compound & symmetry & case & expt. & functional & remark & workfunction [eV] \\
\hline
NbNiAs & Pnma & (100) surface, 12.5 Å film & - & HISS & - & 5.2 \\
TiPtPdAu & I-4m2 & (100) surface, 7.9 Å film & - & r2SCAN & - & 4.7 \\
ScAuZnAl & F$\bar{4}$3m & (110) slab, 11.4 Å thick & - & r²SCAN+D3(BJ)-ATM+SOC & - & 4.2 \\
La$_{2}$Pd$_{6}$P & R$\bar{3}$m & (0001) slab, 17.0 Å thick & - & r²SCAN+SOC & - & 4.1 \\
α-FeSi$_{2}$ & - & (110) slab, 9.5 Å thick & FeSi2 (Cmce): work function = 4.7 eV (film, ultraviolet photoelectron spectroscopy) & LDA & - & 5.1 \\
VPd$_{5}$Au$_{2}$ & I4/mmm & (100) slab, 9.8 Å thick & - & SOGGA & - & 5.0 \\
Pt$_{5}$NiCu$_{6}$ & Immm & (001) slab, 5.7 Å thick & - & HSE06 & - & 5.2 \\
Heusler ScCu$_{2}$Ga & Fm$\bar{3}$m & (110) slab, 6.5 Å thick & - & r2SCAN & - & 4.1 \\
BaPt4In6 & I-42m & (001) surface, 14.9 Å film & - & PBEsol & - & 4.0 \\
Y$_{3}$PtAu$_{2}$In$_{3}$ & P$\bar{6}$2m & (10$\bar{1}$0) slab, 6.6 Å thick & - & HSE06 & - & 3.3 \\
Y3Pt2AuZn3 & - & (10-10) film, about 13 Å thick, with La for the outermost Y & - & HSE06 & - & 2.8 \\
Sr$_{2}$CaAu & Pnma & (010) slab, 20.6 Å thick & - & HSE12s & - & 2.6 \\
Sc4ZrRu5 & P4/mmm & (110) surface, 9.0 Å film & - & r2SCAN & - & 4.0 \\
Mg$_{3}$Y$_{3}$Rh$_{2}$Zn & P$\bar{6}$2m & (10$\bar{1}$0) slab, 12.8 Å thick & - & HSE06 & - & 3.0 \\
IrSb & P63/mmc & (11-20) surface, 8.0 Å film & - & HSE06 & - & 5.1 \\
Sn2HgBi2 & P-1 & (001) surface, 23.0 Å film & - & optB86b-vdW & - & 4.3 \\
Sr$_{2}$Sn & Pnma & (001) slab, 5.0 Å thick & - & SOGGA & - & 2.0 \\
Ti$_{4}$MoIr$_{3}$ & I4/mmm & (100) slab, 6.6 Å thick & - & r²SCAN+SOC & - & 4.6 \\
CoAu5 & - & (101) film, about 11 Å thick ({331} on the underlying cubic axes) & - & PBEsol & - & 5.1 \\
TaCo$_{4}$Al$_{3}$ & I4/mmm & (100) slab, 8.2 Å thick & - & HSE12 & doubtful & 4.5 \\
TiCu$_{8}$ & I4/mmm & (100) slab, 7.7 Å thick & - & r2SCAN & - & 4.6 \\
ScPtPdIn & F$\bar{4}$3m & (110) slab, 9.2 Å thick & - & HSE06 & - & 4.1 \\
TaPt$_{5}$ & C2/m & (010) slab, 7.8 Å thick & - & HSE06 & - & 5.2 \\
Ni$_{5}$Sn & Cmmm & (100) slab, 7.3 Å thick & - & HSE06 & doubtful: the run may have ended in a false, metastable or unconverged electronic or spin state & 4.6 \\